Crystal & Space group & Case & measured & Method & Remark & Result \\
\hline
AlSrSiH & P3m1 & - & a = 4.214, c = 4.952 Å (powder) & HSE & - & lattice parameter along the a axis 4.213 Å; length of lattice vector c 4.951 Å; ρ$_{calc}$ 3.135 g/cm3; mean nearest-neighbour (NN) spacing 2.113 Å; smallest interatomic separation 1.742 Å \\
MnSbTe & - & 2D sheet & - & r²SCAN & doubtful & vacuum work function 4.93 eV \\
Y$_8$CN$_3$ & R$\bar{3}$m & - & - & r²SCAN & - & lattice parameter along the a axis 7.067 Å; length of lattice vector c 17.84 Å \\
ScBiGa4Al2N8 & Pm & - & - & MACE-MPA-0 (machine-learned potential) & - & V/N 12.6 Å³/atom \\
layered perovskite RuSr$_2$O$_4$ & I4/mmm & - & volume 13.64 Å³/atom (diffraction) & GGA-PBEsol & - & V/N 13.3 Å³/atom \\
Ti$_2$PdGe$_2$(100) surface & P4/mbm & film thickness 9.6 Å & - & PET-OMAD-S (machine-learned potential) & - & surface energy σ 1.79 J/m² \\
SnHgAs$_2$ & I$\bar{4}$2d & indium atom occupying a tin lattice site, 1 in every 8 substituted & - & MACE-MPA-0 (machine-learned potential) & - & substitution energy -0.25 eV \\
MgTe(100) surface & P4$_2$/mnm & film thickness 7.8 Å & - & WC & - & E$_{vac}$ − E$_{VBM}$ 5.92 eV \\
AgIn2PSe2 & I-4m2 & Bi substituting for Se, 1 in 10 & - & HSE12 & - & computed maximum bandgap in the neighbourhood of the Fermi energy 0.815 eV; computed highest occupied to lowest unoccupied eigenvalue gap 0.815 eV; net spin magnetic moment per cell 1 Bohr magnetons; maximum spin magnetic moment on a single atom 0.326 Bohr magnetons \\
CuScMg$_2$(100) surface & I4/mmm & film thickness 11.1 Å & - & GGA-PBEsol & - & surface energy σ 1.12 J/m² \\
Li3AcP2 & P-3m1 & - & - & r²SCAN & - & V/N 19.1 Å³/atom \\
Hf$_4$S$_4$TeSe$_3$ & - & 2D sheet & - & GGA-PBEsol & - & CBM depth below vacuum 5.09 eV \\
Sn$_2$ZrS$_4$Se$_2$ & C2/m & 2D sheet, 2-layer & - & r²SCAN+rVV10 & - & electron effective mass m* 0.80 m0 \\
MoZr$_2$Ge$_2$(100) surface & P4/mbm & film thickness 6.8 Å & - & HISS+SOC & - & near-Fermi-level density of states (DOS, window half-width ≈ 0.2 eV) 0.726 states/eV per atom \\
YB & Cmcm & neutral H interstitial, 36-atom cell & - & LDA & - & near-Fermi-level density of states (DOS, window half-width ≈ 0.4 eV) 0.661 states/eV per atom \\
Fe$_4$Bi$_2$O$_9$ & Pbam & nitrogen atom occupying an oxygen lattice site (site 3 of 4), 1 in every 18 substituted & - & r²SCAN+rVV10 & not the ground state; doubtful: it includes the strain energy of another functional's geometry & substitution energy 4.06 eV \\
SnAgBa(001) surface & P2$_1$3 & film thickness 7.3 Å & - & GGA-PBEsol & - & surface energy σ 0.49 J/m² \\
PdMo$_2$V$_3$ & P4/mmm & neutral palladium vacancy, simulation box of 24 atoms & - & WC & - & near-Fermi-level density of states (DOS, window half-width ≈ 0.4 eV) 1.000 states/eV per atom \\
HgPb$_2$S$_3$(100) surface & C2/m & film thickness 18.0 Å & - & GGA-PBEsol & - & E$_{vac}$ − E$_{VBM}$ 4.41 eV \\
Pb2Cd6Se5Te3 & P1 & neutral Cd-on-Te antisite (site 3 of 3), 32-atom cell, from the pure elements & - & GAM & doubtful: it includes the strain energy of another functional's geometry & ΔE$_f$ 2.17 eV \\
W$_3$TaS$_5$Se$_3$ & P3m1 & antimony atom occupying a tungsten lattice site (site 1 of 3), 1 in every 9 substituted & - & MACE-MPA-0 (machine-learned potential) & doubtful: it includes the strain energy of another functional's geometry & substitution energy 4.50 eV \\
SnNbTe$_2$SSe & Pm & - & - & LDA & - & computed electronic band gap 0.00 eV \\
NpTe(110) surface & Fm$\bar{3}$m & film thickness 10.8 Å & - & GGA-PBEsol & doubtful & near-Fermi-level density of states (DOS, window half-width ≈ 0.2 eV) 4.401 states/eV per atom \\
Ba$_3$GeO$_5$ & P$\bar{4}$3m & cesium atom occupying a barium lattice site, 1 in every 12 substituted & - & r²SCAN & - & net spin magnetic moment per cell 1 Bohr magnetons; maximum spin magnetic moment on a single atom 0.479 Bohr magnetons \\